{"formula": "K2PdH6", "sg": "Fm-3m", "xc": "PBEsol", "νH": 0.269, "polycrystalline P-wave velocity [km/s]": 3.467, "transverse wave speed cT in a polycrystalline solid [km/s]": 1.950, "Debye temperature from elastic constants [K]": 264.0}
{"formula": "Y2Pt4ZnPb3", "sg": "P-4m2", "xc": "mBEEF", "reflectance R at λ = 589 nm [%]": 56.90, "n at 589 nm": 2.921, "k (589 nm)": 3.426, "n at 193 nm": 1.444, "k (193 nm)": 2.062}
{"formula": "carbon diselenide (CSe2)", "sg": "P42/mnm", "case": "at a pressure of 1 GPa", "xc": "HSE06+D3", "mean atomic volume [Å^3/atom]": 29.2}
{"formula": "NaBaTiBiO6", "sg": "F-43m", "case": "+1% (001) biaxial strain, out-of-plane dimension fixed", "xc": "SCAN+rVV10", "remark": "doubtful", "mh* (harmonic average over directions) [m_0]": 1.343}
{"formula": "Ir8Co", "sg": "I4/mmm", "xc": "GFN1-xTB (tight binding)", "mean atomic volume [Å^3/atom]": 14.6}
{"formula": "Pb2AlNbO6", "sg": "Fm-3m", "xc": "PBEsol", "mh* (harmonic average over directions) [m_0]": 0.421, "Voigt–Reuss–Hill shear modulus [GPa]": 95.70, "VRH Young's modulus [GPa]": 245.0, "C11 [GPa]": 292.0, "C12 [GPa]": 132.4}
{"formula": "SrFeAl2", "sg": "P21/m", "xc": "r²SCAN", "magnetization M [μB/atom]": 0.00}
{"formula": "Rb2AuRhF6", "sg": "Fm-3m", "xc": "HSE06", "CBM effective mass [m_0]": 0.64}
{"formula": "Pd2NiSi2", "sg": "P3m1", "xc": "PBEsol+DMFT", "maximum dynamically screened moment of a d shell in the paramagnetic state [Bohr magnetons]": 0.464, "largest unscreened (instantaneous) d-shell local moment [Bohr magnetons]": 1.026, "mass enhancement m*/m": 1.551}
{"formula": "MgMnGe", "sg": "P4/nmm", "xc": "PBEsol", "near-Fermi-level density of states (DOS, window half-width ≈ 0.2 eV) [states/eV per atom]": 0.552, "DOS spin polarization near EF [%]": -16.42, "max. atomic spin moment ms [Bohr magnetons]": 1.961, "experimental value": "ordered moment 3.3 μB (for Mn, give or take 0.1, if the moments lie in the basal plane, at 2 K, by neutron diffraction)"}
{"formula": "NbF4", "sg": "I4/mmm", "case": "+1% biaxial strain in the (001) plane", "xc": "r2SCAN+D3(BJ)", "strain energy [meV/atom]": 2.691, "⟨σ∥⟩ (tension positive) [GPa]": 3.221}
{"formula": "K2AgRhCl6", "sg": "Fm-3m", "xc": "PBEsol", "CBM effective mass [m_0]": 0.41}